Calculated properties

With WC, we obtain for Si4Ti3Zr (space group Cm) (ε_[100] = +1%, uniaxial) a volume of 15.5 Å³/atom. Calculations on Mg3BN3 (space group P63/mmc) (at 4 GPa) with DFT-PBEsol yield a volume of 12.0 Å³/atom. Experimentally, Mg3BN3 (P63/mmc) at ambient pressure has a volume of 12.46 Å³/atom (diffraction). With SevenNet-0 (machine-learned potential), we obtain for AlHO3Sr2 (space group I4mm) (biaxial ε∥ = -1.5%, (110) plane) a volume of 13.1 Å³/atom. Calculations on BCuTi (space group P-3m1) with MACE-MPA-0 (machine-learned potential) yield a volume of 11.5 Å³/atom. Calculations on Cu2HgIr (space group P4/mmm) with DFT-PBEsol yield a volume of 14.0 Å³/atom. Calculations on AuH3Sr (space group R3m) with DFT-r2SCAN yield a volume of 14.4 Å³/atom. Calculations on S6SeSn4Te (space group R3m) with PBEsol+D3(BJ) yield a volume of 23.5 Å³/atom. With DFT-HSE06, we obtain for Ga2In3P4Sb (space group Cm) a volume of 25.1 Å³/atom. With DFT-HSE06, we obtain for AsB2N (space group P-4m2) a volume of 9.4 Å³/atom. Calculations on InAl2P3 (space group P3m1) (at 3 GPa) with DFT-r2SCAN yield a volume of 21.4 Å³/atom. Calculations on AgC2Cs (space group P4/mmm) with DFT-r2SCAN yield a volume of 30.4 Å³/atom. With DFT-r2SCAN, we obtain for AuCsKSb (space group Ama2) a volume of 38.8 Å³/atom. Calculations on Ag2Cl6Zr (space group R-3) (biaxial ε∥ = -1%, (0001) plane) with DFT (LDA) yield a volume of 22.2 Å³/atom. Calculations on Bi4HgSn2Zn (space group I-4) with HSE12s yield a volume of 36.5 Å³/atom. Calculations on Ag4As2Sr (space group R-3m) with DFT-r2SCAN yield a volume of 21.0 Å³/atom. With SevenNet-0+D3(BJ) (machine-learned potential), we obtain for LiAg3TiSe3S (space group R3m) a volume of 23.7 Å³/atom. Calculations on B6MgTi2 (space group P6/mmm) with MS-B86bl yield a volume of 8.9 Å³/atom. With HSE03, we obtain for InNbZr (space group I4mm) a volume of 20.7 Å³/atom. With PET-MAD-S 1.6 (machine-learned potential), we obtain for LaYCu2Si2 (space group P-3m1) a volume of 20.1 Å³/atom. Calculations on AgAlCd2S4 (space group I-42m) with DFT-HSE06 yield a volume of 23.4 Å³/atom. With HSE12s+SOC, we obtain for N3OS2Sc6 (space group C2/m) a volume of 13.2 Å³/atom. With DFT-PBEsol, we obtain for Br2ClIK4 (space group I-4) (biaxial ε∥ = +2.25%, (001) plane) a volume of 48.8 Å³/atom. Calculations on FeCuC5N6O (space group I4mm) (-2.4% biaxial strain in the (001) plane) with DFT-PBEsol yield a volume of 18.4 Å³/atom. Calculations on Ag2AlEu2 (space group Immm) with SevenNet-0 (machine-learned potential) yield a volume of 26.1 Å³/atom.